First-principles data

## La$_5$RuIn$_2$ [Pbam, no. 55]
r2SCAN results
Bader partial charge averaged over La sites: 1.09 e
Bader partial charge averaged over Ru sites: -2.02 e
Bader partial charge averaged over In sites: -1.72 e

## AgCd$_2$GaSe$_2$S$_2$ [Pm, no. 6]
r2SCAN+rVV10 results
solar absorptance α$_s$ (opaque): 78 %
VLT (10 nm film): 74 %
width of the energy range where the principal components of Re ε differ in sign: 0.00 eV
average interband dielectric loss factor ε″ over the 800–2500 nm band: 1.4

## Y$_3$WO$_7$ [Cmcm, no. 63]
r2SCAN+U results
d$_{NN}$(W–O): 1.96 Å
d$_{NN}$(Y–O): 2.20 Å

## SrNbO$_2$N [P4mm, no. 99]
r2SCAN + spin-orbit coupling results
spin-splitting energy ΔE (VB): 25 meV
conduction-band spin splitting: 0.00 meV

## Mg6AgZn5 [Cmmm]
r2SCAN results
d$_{NN}$(Mg–Zn): 2.82 Å
d$_{NN}$(Mg–Ag): 2.84 Å

## ScMnGe [P$\bar{6}$2m, no. 189]
r2SCAN results
volume scaling exponent of the magnetic moment: 0.75
inverse volume compressibility: 92.1 GPa

## Y$_2$Ag$_2$Zn$_3$ [C2/m, no. 12]
r2SCAN results
nearest-neighbour Zn–Zn distance: 2.49 Å
d$_{NN}$(Ag–Zn): 2.72 Å
d$_{NN}$(Y–Ag): 2.96 Å

## ordered Ba$_{0.5}$Sr$_{0.5}$Hg$_2$ [P6/mmm, no. 191]
r2SCAN results
density of states at the Fermi level: 0.73 per eV per atom

## Sc$_2$CoAgSn$_2$ [P3m1, no. 156]
r2SCAN results
Co-site μ$_{spin}$ magnitude (incl. SOC): 1.57 μB

## SrIrCuGa [R3m, no. 160]
r2SCAN results
second-order elastic constant C$_{11}$: 163 GPa
second-order elastic constant C$_{12}$: 94.3 GPa
second-order elastic constant C$_{13}$: 25.9 GPa
second-order elastic constant C$_{33}$: 107 GPa
second-order elastic constant C$_{44}$: 14.3 GPa
second-order elastic constant C$_{14}$: 0.6 GPa

## Zr$_2$Zn$_2$In [Cmmm, no. 65]
r2SCAN results
ΔH$_f$: -0.41 eV per atom

## Ba3FeS5 [Pnma]
r2SCAN+rVV10 results
PDOS(E$_F$) of barium 5d orbitals per eV per atom of Ba: 0.036
PDOS(E$_F$) of iron 3d orbitals per eV per atom of Fe: 0.31
PDOS(E$_F$) of sulfur 3p orbitals per eV per atom of S: 0.33

## Ga$_2$SnSe$_4$ [Cccm, no. 66]
r2SCAN+rVV10 results
ΔH$_f$: -0.60 eV per atom

## K$_3$Nb$_8$O$_{21}$ [P6$_3$/mcm, no. 193]
r2SCAN results
PDOS(E$_F$) of niobium 4d orbitals per eV per atom of Nb: 0.62
PDOS(E$_F$) of oxygen 2p orbitals per eV per atom of O: 0.026

## Rb$_6$Br$_5$ [C2/m, no. 12]
r2SCAN+rVV10 results
d$_{NN}$(Rb–Br): 3.43 Å

## MnNiRuGa [F$\bar{4}$3m, no. 216]
r2SCAN results
bulk modulus B$_0$: 194 GPa

## FeNi$_6$Rh$_2$ [C2/m, no. 12]
r2SCAN results
theoretical E$_g$: 0.00 eV

## Rb2TlInCl4 [P2/m]
HSE06 results
theoretical direct gap E$_g$^dir: 3.85 eV
theoretical E$_g$^SOC: 3.63 eV
theoretical smallest same-k valence-to-conduction gap with SOC: 3.75 eV

## V$_5$Fe$_6$Zn [Immm, no. 71]
r2SCAN results
second-order elastic constant C$_{44}$: 90.0 GPa
second-order elastic constant C$_{55}$: 64.7 GPa
second-order elastic constant C$_{66}$: 99.7 GPa

## melilite-type Ba$_2$CuGe$_2$O$_7$
r2SCAN results
second-order elastic constant C$_{11}$: 142 GPa
second-order elastic constant C$_{12}$: 71.1 GPa
second-order elastic constant C$_{13}$: 55.6 GPa
second-order elastic constant C$_{33}$: 108 GPa
second-order elastic constant C$_{44}$: 30.4 GPa
second-order elastic constant C$_{66}$: 45.9 GPa
measured: C66 33.56 GPa (single crystal, 1.4 K, ultrasonic pulse-echo)

## Ti$_5$In$_4$ [I4/mmm, no. 139]
r2SCAN results
density of states at the Fermi level: 0.55 per eV per atom

## IrZnGa$_2$ [Cmcm, no. 63]
r2SCAN results
d$_{NN}$(Ir–Ga): 2.56 Å
d$_{NN}$(Ir–Zn): 2.62 Å

## AgCu$_2$InS$_4$ [I$\bar{4}$2m, no. 121]
r2SCAN results
bulk modulus B$_0$: 75 GPa

## CaCu$_2$F$_{12}$ [P$\bar{4}$m2, no. 115]
r2SCAN+rVV10 results
size of the Cu NMR quadrupolar coupling C$_Q$: 5.58 MHz
highest ν$_{NQR}$(Cu): 2.83 MHz

## Ba3Pd4Sn4 [Immm]
r2SCAN results
tin 5p occupation number per atom: 3.0
occupied Sn 5p band centre relative to E$_F$: -2.21 eV

## ZrTi$_2$Nb [P4/mmm, no. 123]
r2SCAN results
worst-axis resistivity scaling figure of merit ρ$_0$ × λ: 18.2 ×10⁻¹⁶ Ω m²

## Sr$_2$RuNbO$_6$ [I4/m, no. 87]
r2SCAN results
PDOS(E$_F$) of strontium 4d orbitals per eV per atom of Sr: 0.024
PDOS(E$_F$) of ruthenium 4d orbitals per eV per atom of Ru: 1.84
PDOS(E$_F$) of niobium 4d orbitals per eV per atom of Nb: 0.071
PDOS(E$_F$) of oxygen 2p orbitals per eV per atom of O: 0.11

## CuCr$_3$(PO$_4$)$_4$ [Pm, no. 6]
r2SCAN+U results
Bader partial charge averaged over Cu sites: 1.37 e
Bader partial charge averaged over Cr sites: 2.03 e
Bader partial charge averaged over P sites: 3.87 e
Bader partial charge averaged over O sites: -1.43 e

## SiP [C2/m, no. 12]
r2SCAN+rVV10 results
m*$_e$ (∥ layers): 0.39 m0
density of states effective mass for electrons: 1.3 m0
300 K effective density of conduction-band states N$_C$: 3.8e+19 cm^-3
gap to the next-higher conduction band: 0.03 eV
effective mass of holes: 0.76 m0
hole effective mass parallel to the layers: 1.2 m0

## Ba$_2$SrThSe$_7$ [Imm2, no. 44]
r2SCAN+rVV10 results
theoretical E$_g$: 0.96 eV

## SrRhIrSi2 [I-4m2]
r2SCAN results
PDOS(E$_F$) of strontium 4d orbitals per eV per atom of Sr: 0.23
PDOS(E$_F$) of rhodium 4d orbitals per eV per atom of Rh: 0.19
PDOS(E$_F$) of iridium 5d orbitals per eV per atom of Ir: 0.20
PDOS(E$_F$) of silicon 3p orbitals per eV per atom of Si: 0.18

## Li$_2$FeBr$_4$ [Cmmm, no. 65]
r2SCAN+U results
CBM effective mass: 15.00 m0